Within HSEsol+SOC, RuCoAg$_{2}$Al$_{6}$ in P3m1 (-3.6% biaxial strain in the (10-10) plane) is found to have a calculated band gap of 0.00 eV.
Within HSE12, Fe$_{2}$Si in P$\bar{3}$m1 (+1.6% uniaxial strain along [0001]) is found to have a calculated band gap of 0.00 eV.
wolframite-type GaTaO$_{4}$ was studied in vdW-DF3-opt2, where its calculated band gap equals 3.55 eV. Measurements on GaTaO4 (P2/c) find a band gap of 4.61 eV (powder, diffuse reflectance).
In$_{3}$GaAl$_{3}$P$_{7}$ in R3m (+1% biaxial strain in the (0001) plane) was studied in AM05, where its calculated band gap equals 1.12 eV.
Cs$_{2}$KGaF$_{6}$ in Fm$\bar{3}$m (+3% uniaxial strain along [001]) was studied in PBEsol+D3, where its calculated band gap equals 6.01 eV.
W$_{2}$VSe$_{6}$ in Cm was studied in optB88-vdW, where its calculated band gap equals 0.00 eV.
Within AM05, Ba$_{2}$PbAsBi in Cmc2$_{1}$ (remark: doubtful: the gap is so narrow that the bands may be crossed or inverted) is found to have a calculated band gap of 0.06 eV.
CdSiP$_{2}$ in I$\bar{4}$2d (-2.4% uniaxial strain along [110]) was studied in LDA, where its calculated band gap equals 1.32 eV. Experiment gives unstrained CdSiP2 (I-42d) a band gap of 2.2 eV.